Simulation summary

Q: What does PET-OMat-S (machine-learned potential) give for BaZnBiSb [I4/mmm]?
A: The elastic constant C44 is 19.68 GPa, the Voigt-Reuss-Hill Poisson ratio ν_VRH is 0.244, the longitudinal sound velocity vl (polycrystalline) is 2.961 km s⁻¹, the polycrystalline shear wave velocity is 1.724 km s⁻¹ and the Debye temperature from elastic constants is 179.2 K.

Task: estimate the AM05 result for trigonal Co2PtNi3 [P3m1, trigonal] (-1.2% (0001) biaxial strain).
Answer: DOS near EF (about ±0.2 eV) 1.212 states/eV per atom, spin polarization P close to the Fermi level -71.77 % and maximum site-projected spin moment 1.735 Bohr magnetons

Q: What does PET-OMat-S (machine-learned potential) give for tetragonal Ir2CoAl2 [I4/mmm, tetragonal]?
A: The ΔHf is -0.4 eV per atom.

Task: estimate the PBEsol result for WNi4Al3 [I4/mmm].
Answer: computed electronic band gap 0.0 eV

Task: estimate the AK13 result for orthorhombic InAl2GaP3Sb [Imm2, orthorhombic].
Answer: average electron effective mass 0.25 mₑ

Q: What does PBEsol give for tetragonal Ta2WFe [P4/mmm, tetragonal] (antiferromagnetic order between adjacent (001) planes)?
A: The DOS near EF (about ±0.4 eV) is 0.748 states/eV per atom, the maximum site-projected spin moment is 0.810 Bohr magnetons and the energy relative to the ferromagnetically initialized state is 8.01 meV per Fe atom.

Task: estimate the EAM (force field) result for orthorhombic TiPt3Au2 [Cmmm, orthorhombic] (remark: without LO-TO splitting).
Answer: highest optical phonon frequency at Γ 217 1/cm

Task: estimate the HSE06 result for rhombohedral Ag6TeO6 [R-3, rhombohedral].
Answer: computed smallest direct gap 1.817 eV

Q: What does r2SCAN give for orthorhombic AlNb3 [Immm, orthorhombic]?
A: The volume is 18 Å³/atom.

Q: What does HSE03 give for tetragonal KLiCrO4 [I-4, tetragonal]?
A: The computed smallest direct gap is 4.376 eV.

Q: What does PBEsol give for NbCo3NiAg [R3m]?
A: The magnetic moment per atom is 0.4 μ_B/atom.

Task: estimate the rev-vdW-DF2 result for tetragonal Mg4Ta2Pd3Ir3 [P4/mmm, tetragonal].
Answer: ΔHf -0.5 eV per atom

Q: What does HLE17 give for spinel CdGa2O4 (4 GPa)?
A: The computed electronic band gap is 2.9 eV.
Experimentally, CdGa2O4 (Fd-3m) at ambient pressure has a band gap of 3.5 eV (powder, diffuse reflectance).

Task: estimate the HSE06 result for hexagonal La6FeBi2 [P-62m, hexagonal] (in the unit cell of Y6FeBi2).
Answer: computed electronic band gap 0.0 eV

Q: What does r2SCAN give for rhombohedral In4Al3P6As [R3m, rhombohedral]?
A: The hole effective mass (harmonic mean over directions) is 0.294 mₑ.

Task: estimate the PBE0 result for rhombohedral Li2TlAsI6 [R-3, rhombohedral].
Answer: computed smallest direct gap 3.329 eV